{"formula": "Fe3Ge", "sg": "Fm-3m", "xc": "DFT-LDA", "DOS within ~0.4 eV of E_F [states/eV per atom]": 0.969, "spin polarisation near the Fermi level [%]": -7.88, "maximum local spin moment [μ_B]": 2.466, "expt.": "Fe3Ge (Pm-3m): ordered moment 2.2 μB (for Fe, magnetization and Mossbauer spectroscopy)"}
{"formula": "UNi4Zn", "sg": "F-43m", "case": "Li substituting for Zn, 1 in 4", "xc": "r2SCAN+SOC", "DOS within ~0.4 eV of E_F [states/eV per atom]": 1.202}
{"formula": "L12 Pt₃Ti", "sg": "Pm3̄m, no. 221", "case": "Si_Pt center, 1/24 substitution", "xc": "r2SCAN meta-GGA", "remark": "doubtful", "DOS within ~0.4 eV of E_F [states/eV per atom]": 0.882}
{"formula": "SnIr₂U₂", "sg": "P4/mbm, no. 127", "xc": "DFT (PBEsol)", "DOS within ~0.4 eV of E_F [states/eV per atom]": 2.130, "spin polarisation near the Fermi level [%]": 44.61, "maximum local spin moment [μ_B]": 0.846}
{"formula": "Al₃Ru₂", "sg": "I4/mmm, no. 139", "case": "Pt_Al center (next to 6 Al and 8 Ru), 16.7% Pt substitution", "xc": "r2SCAN meta-GGA", "DOS within ~0.4 eV of E_F [states/eV per atom]": 0.394}
{"formula": "Ni₃ZrGe₂", "sg": "P6₃/mmc, no. 194", "case": "neutral Zr_Ni center (7-fold site), 36-atom simulation cell", "xc": "r2SCAN meta-GGA", "DOS within ~0.4 eV of E_F [states/eV per atom]": 0.547}
{"formula": "SnPd₆Te₂", "sg": "P6̄2m, no. 189", "xc": "AM05", "DOS within ~0.4 eV of E_F [states/eV per atom]": 0.443}
{"formula": "Pd2P", "sg": "P31m", "xc": "AM05", "DOS within ~0.4 eV of E_F [states/eV per atom]": 0.507}
{"formula": "Al₂YLa", "sg": "Fm3̄m, no. 225", "case": "neutral Bᵢ center, 32-atom simulation cell", "xc": "r2SCAN+SOC", "DOS within ~0.4 eV of E_F [states/eV per atom]": 0.469}
{"formula": "Pd4Ag2Au", "sg": "C2", "xc": "r2SCAN meta-GGA", "DOS within ~0.4 eV of E_F [states/eV per atom]": 0.891, "ΔE_mix vs. Immm Pd₄Au₃ and Immm Pd₄Ag₃ [meV per atom]": -8.473}
{"formula": "AlCuGe", "sg": "F4̄3m, no. 216", "case": "neutral Alᵢ center, 24-atom simulation cell", "xc": "r2SCAN meta-GGA", "DOS within ~0.4 eV of E_F [states/eV per atom]": 0.264}
{"formula": "WMoCu2Al8", "sg": "P312", "xc": "r2SCAN meta-GGA", "DOS within ~0.4 eV of E_F [states/eV per atom]": 0.548}
{"formula": "CrB-type yttrium monosilicide", "sg": "Cmcm, no. 63", "case": "Ca_Y center, 1/16 substitution", "xc": "HSE06 hybrid DFT", "DOS within ~0.4 eV of E_F [states/eV per atom]": 0.412}
{"formula": "Al₂Cu₂Co₂TiHf", "sg": "P4̄m2, no. 115", "xc": "rev-vdW-DF2", "DOS within ~0.4 eV of E_F [states/eV per atom]": 0.718}
{"formula": "TiTa₆C₇", "sg": "R3̄m, no. 166", "case": "Mo_Ta center (site 3 of 3), 5.56% Mo substitution", "xc": "DFT-LDA", "DOS within ~0.4 eV of E_F [states/eV per atom]": 0.326}
{"formula": "Y2Pd4GaSn3", "sg": "P-4m2", "case": "neutral Sn vacancy (5-fold site), 30-atom cell", "xc": "r2SCAN meta-GGA", "DOS within ~0.4 eV of E_F [states/eV per atom]": 0.508}
{"formula": "Cu₈Pd₂₃AgB₄", "sg": "P4mm, no. 99", "xc": "DFT (PBEsol)", "DOS within ~0.4 eV of E_F [states/eV per atom]": 0.588}
{"formula": "ZrPd6Au2", "sg": "C2/m", "case": "neutral Pd vacancy (next to 4 Au, 5 Pd and 3 Zr), 36-atom cell", "xc": "BEEF-vdW", "DOS within ~0.4 eV of E_F [states/eV per atom]": 0.552}
{"formula": "Sc4Ge2Sb", "sg": "I-42d", "case": "As substituting for Sb, 1 in 4", "xc": "r2SCAN meta-GGA", "DOS within ~0.4 eV of E_F [states/eV per atom]": 0.731}
{"formula": "Zn₂Pt₄MgGe", "sg": "P4/mmm, no. 123", "case": "Ni_Zn center (next to 4 Ge and 8 Pt), 25% Ni substitution", "xc": "SCAN+rVV10", "DOS within ~0.4 eV of E_F [states/eV per atom]": 0.320, "spin polarisation near the Fermi level [%]": -25.75, "total spin magnetic moment of the cell [μ_B]": 1.037, "maximum local spin moment [μ_B]": 0.830}
{"formula": "Zn₇Pd", "sg": "Fm3̄m, no. 225", "case": "neutral Oᵢ center, 32-atom simulation cell", "xc": "r2SCAN+rVV10", "DOS within ~0.4 eV of E_F [states/eV per atom]": 0.225}
{"formula": "LaAuAl3Ga3", "sg": "P4mm", "xc": "DFT-LDA", "DOS within ~0.4 eV of E_F [states/eV per atom]": 0.271}
{"formula": "Mo₃NbHf₂", "sg": "R3̄m, no. 166", "case": "W_Hf center, 1/8 substitution", "xc": "r2SCAN meta-GGA", "DOS within ~0.4 eV of E_F [states/eV per atom]": 0.565}
{"formula": "AlGa₂Co₃", "sg": "P4/mmm, no. 123", "case": "neutral Nᵢ center, 24-atom simulation cell", "xc": "BEEF-vdW", "DOS within ~0.4 eV of E_F [states/eV per atom]": 0.511, "spin polarisation near the Fermi level [%]": 14.96, "total spin magnetic moment of the cell [μ_B]": 4.393, "maximum local spin moment [μ_B]": 0.652}
{"formula": "GaFe₄Sc", "sg": "F4̄3m, no. 216", "case": "neutral V_Fe center, 24-atom simulation cell", "xc": "BEEF-vdW", "DOS within ~0.4 eV of E_F [states/eV per atom]": 0.959, "spin polarisation near the Fermi level [%]": -32.88, "total spin magnetic moment of the cell [μ_B]": 28.48, "maximum local spin moment [μ_B]": 2.202}
{"formula": "Cu₂Ag", "sg": "Fd3̄m, no. 227", "case": "neutral V_Ag center, 24-atom simulation cell", "xc": "HSE06 hybrid DFT", "DOS within ~0.4 eV of E_F [states/eV per atom]": 0.239}
{"formula": "Mo₃TiS₆Se₂", "sg": "Pmm2, no. 25", "case": "neutral V_S center (next to 2 Mo and 1 Ti), 24-atom simulation cell", "xc": "r2SCAN meta-GGA", "DOS within ~0.4 eV of E_F [states/eV per atom]": 0.215}
{"formula": "AlMg₃Ba₂", "sg": "R3̄m, no. 166", "case": "neutral Mgᵢ center, 24-atom simulation cell", "xc": "DFT (PBEsol)", "DOS within ~0.4 eV of E_F [states/eV per atom]": 0.723}
{"formula": "AlNbZrC", "sg": "P6̄m2, no. 187", "xc": "r2SCAN+rVV10", "DOS within ~0.4 eV of E_F [states/eV per atom]": 0.351}
{"formula": "CuGa2Te4", "sg": "P-42m", "case": "neutral Ga-on-Cu antisite, 28-atom cell", "xc": "DFT (PBEsol)", "DOS within ~0.4 eV of E_F [states/eV per atom]": 0.340}
{"formula": "SnW₂NbS₈", "sg": "P3m1, no. 156", "case": "neutral V_W center (site 2 of 2), 36-atom simulation cell", "xc": "optB88-vdW", "DOS within ~0.4 eV of E_F [states/eV per atom]": 0.272}
{"formula": "Ta₃TiMg₃N₈", "sg": "R3̄m, no. 166", "xc": "OFR2", "DOS within ~0.4 eV of E_F [states/eV per atom]": 0.170}